Simulation summary

* β-BH4Na (P42/nmc), Al_B, 1 in 8: DD-r2SCANH calculated largest eigenvalue gap in the neighborhood of the Fermi level 9.171 eV, calculated highest occupied to lowest unoccupied eigenvalue gap 9.171 eV
* Mn2NiO8, Tc_Mn in a sheet, 1 in 6: DFT-r2SCAN EA 7.0 eV
* tetragonal LaNiRhSbSn (P4/nmm), (100) surface plane, 4.4 Å film: DFT-PBEsol average DOS within approximately ±0.2 eV of the Fermi level 0.615 states/eV per atom
* orthorhombic FeO4Se (Pmn21), (100) surface plane, 11.9 Å film: r2SCAN+rVV10 (remark: not the ground state; doubtful: it includes the strain energy of another functional's geometry) surface energy γ 0.6 J m-2
* cubic Ca2H6Ru (Fm-3m), (111) surface plane, 8.2 Å film: DFT (LDA) EA 1.6 eV
* monoclinic Al2Cu4Zr3 (C2/m), (001) surface plane, 14.1 Å film: DFT-HSE06 calculated VBM–CBM gap 0.0 eV
* AlCuMnPt, (110)-oriented slab, about 11 Å thick, with Cd for the outermost Al: HISS work function φ 4.5 eV
* tetragonal AgGeMg2Te4 (I-42m), neutral Va_Ag, 32-atom cell, from the pure elements: DFT-PBEsol E_f 0.1 eV
* orthorhombic BiGaIr2Nb2 (Fdd2), Fe_Ir, 1 in 8: DFT (LDA) (remark: doubtful: the moment doesn't fit the electron count, so bands are partly filled on this k-mesh) calculated largest eigenvalue gap in the neighborhood of the Fermi level 0.239 eV, calculated highest occupied to lowest unoccupied eigenvalue gap 0.000 eV
* In6Se3S2 (C2/m), neutral S vacancy, 33-atom cell: DFT-r2SCAN average DOS within approximately ±0.4 eV of the Fermi level 0.195 states/eV per atom
* monoclinic S3Sb2 (P21/m): HSE06+D3(BJ) (remark: doubtful: it includes the strain energy of another functional's geometry) E_form -0.3 eV/atom [experimental value: S3Sb2 (Pnma): formation enthalpy -129.7 kJ/mol (powder, 298 K, direct synthesis calorimetry)]
* monoclinic Mo3SSe6TeV (Pm): r2SCAN+D3(BJ) V/N 21 Å3/atom
* trigonal Cd4Hg2Se3Te3 (P3m1), Sb_Hg (next to 1 Se and 3 Te), 1 in 6: DFT-r2SCAN lattice parameter a 4.489 angstrom, lattice parameter c 22.42 angstrom, ⟨d⟩ from the doped site to its 4 NNs 2.938 angstrom, relative change in volume per atom 1.770 %
* trigonal CsF6NaPb (P312), neutral H_i, 27-atom cell: r2SCAN+rVV10 calculated highest occupied to lowest unoccupied eigenvalue gap 0.780 eV
* triclinic Cu2SSe3SiZn (P1), neutral Cu_Se (site 2 of 2), 40-atom cell: DFT-HSE06 (remark: doubtful) calculated largest eigenvalue gap in the neighborhood of the Fermi level 0.984 eV
* tetragonal Ni2Sb2Y (P4/nmm), (100) surface plane, 8.7 Å film: DFT-r2SCAN work function φ 4.2 eV